B3 AlSb, -1.2% biaxial strain in the (001) plane
functional: PET-MAD-S 1.6 (machine-learned potential)
volume per atom: 29.2 Å³ per atom
experimental value: unstrained AlSb (F-43m): volume = 28.86 Å³/atom (diffraction)

Ti3NiPd2Ge3 (Amm2, #38)
functional: r2SCAN+SOC
volume per atom: 14.9 Å³ per atom